DFT results

- Al2Si2O7 in P21/c: GGA-PBEsol calculated smallest direct gap 5.053 eV
- Fr5Br4I in Immm, (100) surface, 7.9 Å film: GGA-PBEsol calculated smallest direct gap 3.182 eV
- CsNaTe in P4/nmm, no. 129: DFT-LDA calculated smallest direct gap 1.852 eV
- CuGaSe3Zn (010) in Cm, no. 8, thickness t = 5.9 Å: MS1 calculated smallest direct gap 1.310 eV
- As2Ca2Ra (10-11) in P-3m1, no. 164, thickness t = 11.2 Å: HISS+SOC calculated smallest direct gap 2.195 eV
- Bi2O7Ti2 (110) in C2/m, no. 12, thickness t = 16.7 Å: vdW-DF3-opt2 calculated smallest direct gap 2.737 eV [lab value: bulk Bi2O7Ti2 (pyrochlore, Fd-3m): band gap 2.8 eV (approximate)]
- Ag2SO3 in P21/c, (001) surface, 9.4 Å film: HSE12 calculated smallest direct gap 4.764 eV [lab value: bulk Ag2SO3 (P21/c): optical gap 3.31 eV (powder, UV-vis diffuse reflectance)]
- ordered K0.4Li0.6Br (010) in C2/m, no. 12, thickness t = 8.4 Å: HSE calculated smallest direct gap 5.346 eV
- AgTlI2 in I4/mcm: HSE calculated smallest direct gap 2.238 eV
- CsNbTe4Tl2 (100) in I-42m, no. 121, thickness t = 8.2 Å: HISS calculated smallest direct gap 2.325 eV
- Sr2SnS3 in C2/c, (001) surface, 15.9 Å film: HSE calculated smallest direct gap 2.571 eV
- CdC4N2H4Cl2 (100) in C2/m, no. 12, thickness t = 17.3 Å: HISS calculated smallest direct gap 4.470 eV
- ordered Mg0.5Zn0.5S (11-20) in P3m1, no. 156, thickness t = 5.8 Å: GGA-PBEsol calculated smallest direct gap 3.003 eV
- GaF3 in R-3c, (10-10) surface, 5.8 Å film: HSE calculated smallest direct gap 6.612 eV [lab value: bulk GaF3 (R-3c): band gap 9.8 eV]
- AuBr7Cs2 (100) in I4/mmm, no. 139, thickness t = 4.0 Å: HSE calculated smallest direct gap 1.710 eV
- RbAgO2 in Cmcm: HSE calculated smallest direct gap 3.257 eV
- Cd2PbSe3 (010) in C2/c, no. 15, thickness t = 18.5 Å: TM calculated smallest direct gap 0.885 eV
- Cu2HfS3 (010) in P21/m, no. 11, thickness t = 3.6 Å: r²SCAN calculated smallest direct gap 1.369 eV
- BiO6Pb2Sc (010) in P21/c, no. 14, thickness t = 5.8 Å: r²SCAN calculated smallest direct gap 1.881 eV
- AsRhTe, (001) slab, ~12 Å thick, outermost As replaced by P: HISS calculated smallest direct gap 0.775 eV
- BiNbO4 (010) in C2/c, no. 15, thickness t = 5.6 Å: GGA-PBEsol calculated smallest direct gap 2.765 eV [lab value: bulk BiNbO4 (P-1): band gap 3.36 eV (powder, diffuse reflectance)]
- AlLiP2S6 in C2/c, no. 15, 2D slab, N = 2 layers: HSEsol calculated smallest direct gap 3.961 eV
- Cs2BaI4 in C2/m, (100) surface, 13.4 Å film: DFT-LDA calculated smallest direct gap 3.542 eV
- C3Ca3Se (11-20) in P-6m2, no. 187, thickness t = 8.1 Å: GGA-PBEsol calculated smallest direct gap 0.884 eV
- ordered Sn0.5Ge0.5 (001) in Pmma, no. 51, H-terminated 6.2 Å slab: HSE calculated smallest direct gap 1.377 eV
- KNa4I5 in Immm: GGA-PBEsol calculated smallest direct gap 3.538 eV
- AuC2K in P4/mmm, no. 123: HSE12 calculated smallest direct gap 3.315 eV
- AgCl (110) in P42/mnm, no. 136, thickness t = 12.5 Å: HSE (remark: doubtful: the cells may differ in a second way, such as a distortion that only some of them made, so their differences needn't come from the stated change) calculated smallest direct gap 2.813 eV [lab value: bulk AgCl (Fm-3m): smallest direct gap 5.15 eV (single crystal, direct transition at zone centre)]
- SSeW in Pnma, no. 62, 2D slab, N = 3 layers: HSE06+D3(BJ) calculated smallest direct gap 2.060 eV, hole mass (harmonic mean over directions) 0.784 m_e [lab value: SSeW (alloy, P63/mmc): optical gap 1.77 eV (1 layer, micro-photoluminescence peak)]
- K2MgGeS4 in C2: HISS+SOC calculated smallest direct gap 4.707 eV
- CaCuAs in I41md, (110) surface, 4.3 Å film: HSEsol+SOC calculated smallest direct gap 0.617 eV
- ordered Hg0.2Zn0.8Te (11-20) in R3m, no. 160, thickness t = 8.7 Å: HSE calculated smallest direct gap 2.163 eV